Calculated properties

According to DFT (LDA), ZnGeN2 (P-6m2) (remark: doubtful) has a density of states within about 0.2 eV of the Fermi level of 0.312 states/eV per atom.

At the GLLB-SC level, a sheet of InGe2SbS5 (+2.4% biaxial strain in its plane) shows a calculated smallest direct gap of 1.397 eV.

According to rigid-ion Morse (force field), Sn₃SiO₈ (Cmmm) (+1% uniaxial strain along [001]) has a volume of 11 Å³/atom.

At the DFT-PBE level, Mg₅Mn₁₂Ga₁₂ (I-43m) shows a lattice constant a of 9.623 Å.

At the EAM (force field) level, beta-Ti₃Au (+2% biaxial strain in the (001) plane) shows a volume of 19 Å³/atom. Measurements on unstrained Ti3Au (Pm-3n) find a volume of 16.54 Å³/atom (diffraction).

At the DFT-PBEsol level, tetragonal Ru2Si3 (P-4c2) (+0.75% biaxial strain in the (001) plane) shows a mean electron effective mass of 1.49 m_e. When unstrained Ru2Si3 (orthorhombic, Pbcn) is measured, the electron mass is 3.9 m_e (Hall mobility and Seebeck).

At the DFT-PBE level, PtPdGe₂ (Pmc2₁) (on the lattice of PtNiGe2) shows a density of states within about 0.2 eV of the Fermi level of 0.233 states/eV per atom.

According to DFT-PBE, a 2D form of SbI₃ has a mean in-plane Young's modulus of the sheet of 10.85 N/m.

At the PBEsol+D3(BJ) level, Ga₂Al₂AsP₃ (Fmm2) (-1% uniaxial strain along [010]) shows a mean electron effective mass of 0.34 m_e.

At the DFT-PBEsol level, TiHf₂C₂N (I4mm) (-3% uniaxial strain along [110]) shows a density of states within about 0.2 eV of the Fermi level of 0.233 states/eV per atom, an energy relative to the unstrained cell of 19.80 meV/atom and a uniaxial stress, positive in tension of -19.48 GPa.

According to DFT-r2SCAN, Nb₂CN (Pm) (-2% biaxial strain in the (100) plane) has a volume of 11 Å³/atom.

According to DFT-PBE, FeCoB₂ (Pmn2₁) (+3% biaxial strain in the (001) plane, other dimensions held) has a density of states within about 0.2 eV of the Fermi level of 0.611 states/eV per atom, a spin polarisation near the Fermi level of -66.38 % and a largest spin moment on one atom of 1.311 μB.